Simulation summary

MoSi [P4/nmm, no. 129] by r2SCAN => unit-cell edge length a 3.182 Å, c lattice constant 5.500 Å, ρ 7.398 g cm⁻³, average nearest-neighbor distance 2.574 Å
In2Al3As2Sb3 [R3m], -4.5% biaxial strain in the (0001) plane by HSE06 => unit-cell edge length a 4.151 Å, c lattice constant 54.50 Å, ρ 5.059 g cm⁻³, average nearest-neighbor distance 2.565 Å, minimum distance from In to its nearest neighbors 2.589 Å, maximum first-shell bond length around indium 2.813 Å
Bi2Au3KRb2 [R-3m, no. 166], at 1 GPa by PBEsol => unit-cell edge length a 6.230 Å, c lattice constant 21.95 Å, ρ 8.228 g cm⁻³, average nearest-neighbor distance 3.073 Å, minimum distance from K to its nearest neighbors 3.925 Å, maximum first-shell bond length around potassium 4.086 Å
Zn2OSe [I-42d] by r2SCAN => unit-cell edge length a 5.092 Å, c lattice constant 10.13 Å, ρ 5.710 g cm⁻³, average nearest-neighbor distance 2.114 Å
CaSrBa2S4 [P2/m, no. 10] by r2SCAN => unit-cell edge length a 7.520 Å, cell length b 4.343 Å, c lattice constant 7.556 Å, ρ 3.784 g cm⁻³, average nearest-neighbor distance 3.022 Å, conventional unit-cell parameter β 109.4 °
ZnCo2ScGe2 [P-3m1, no. 164] by r2SCAN => unit-cell edge length a 3.972 Å, c lattice constant 6.273 Å, ρ 7.237 g cm⁻³, average nearest-neighbor distance 2.462 Å
Zn4RhSc [F-43m, no. 216] by r2SCAN => unit-cell edge length a 7.007 Å, ρ 7.903 g cm⁻³, average nearest-neighbor distance 2.610 Å, minimum distance from Sc to its nearest neighbors 2.907 Å, maximum first-shell bond length around scandium 3.034 Å
cotunnite-type lead(II) bromide [Pnma, no. 62] by r2SCAN => unit-cell edge length a 8.140 Å, cell length b 4.741 Å, c lattice constant 9.793 Å, ρ 6.449 g cm⁻³, average nearest-neighbor distance 2.975 Å, minimum distance from Pb to its nearest neighbors 2.942 Å [observed: a = 8.059, b = 4.732, c = 9.54 Å (diffraction, on the paper's own axes), density 6.69 g/cm³ (orthorhombic, 298 K)]
InAuZr [F-43m, no. 216] by r2SCAN => unit-cell edge length a 6.470 Å, ρ 9.884 g cm⁻³, average nearest-neighbor distance 2.802 Å, minimum distance from In to its nearest neighbors 2.802 Å, maximum first-shell bond length around indium 2.802 Å
Nb2Os [P-3m1] by r2SCAN => unit-cell edge length a 4.537 Å, c lattice constant 5.548 Å, ρ 12.63 g cm⁻³, average nearest-neighbor distance 2.764 Å
CsI2 [C2/m, no. 12], -1% equibiaxial strain in (100) by r2SCAN => unit-cell edge length a 7.377 Å, cell length b 7.300 Å, c lattice constant 12.70 Å, ρ 3.894 g cm⁻³, average nearest-neighbor distance 3.334 Å, minimum distance from Cs to its nearest neighbors 3.831 Å
SnGeSTe [Pm], +0.5% biaxial strain in the (100) plane by PBEsol => unit-cell edge length a 4.540 Å, cell length b 4.086 Å, c lattice constant 5.876 Å, ρ 5.356 g cm⁻³, average nearest-neighbor distance 2.674 Å, minimum distance from Sn to its nearest neighbors 2.693 Å